Simulation summary

At the HSE06 level, Cd₃ZnSeTe₃ (No. 160) shows a volume of 32.1 Å³/atom.
At the r2SCAN level, LaTaO₄ (No. 36) shows a ρ of 7.761 g/cm3, a nearest-neighbor distance averaged over all atoms of 2.021 angstrom, a lattice parameter a of 3.952 angstrom, a b of 14.71 angstrom, a c-axis length of 5.649 angstrom and a La-site bond length averaged over the 6 nearest neighbours of 2.507 angstrom. Experiment gives LaTaO4 (Cmc21) a = 3.946, b = 14.706, c = 5.664 Å (diffraction, on the paper's own axes).